DFT results

[DFT-HSE06] Cu1 F1 S1 Sr1 [P4/nmm]: atomic volume = 17.0 Å³ per atom; vs observed: volume 16.94 Å³/atom (diffraction)
[r²SCAN+rVV10] UMoO5 [P2221]: formation energy = -2.85 eV/atom
[DFT-HSE06] Al2 O4 Ra1 [I-4]: atomic volume = 16.6 Å³ per atom
[DFT-r2SCAN] beryllium phosphide [P-4m2]: calculated smallest direct gap = 1.09 eV
[DFT-r2SCAN] Mn1 N2 Sb4 Th3 [P4/nmm]: theoretical density = 8.58 g/cm³, energy relative to competing phases = 16 meV per atom, E_coh per atom = 5.29 eV/atom, N(E_F) = 0.19 per eV per atom
[DFT-r2SCAN] Mn2 Pt1 Ti1 [F-43m]: calculated band gap E_g = 0.00 eV
[DFT-r2SCAN] Cs2FeGaS4 [C2/m]: net magnetization = 0.00 μB per atom
[r²SCAN+U] thallium cobalt trichloride [R-3c]: energy gain of the most stable altermagnetic configuration over the lowest non-altermagnetic one = 21.6 meV per magnetic atom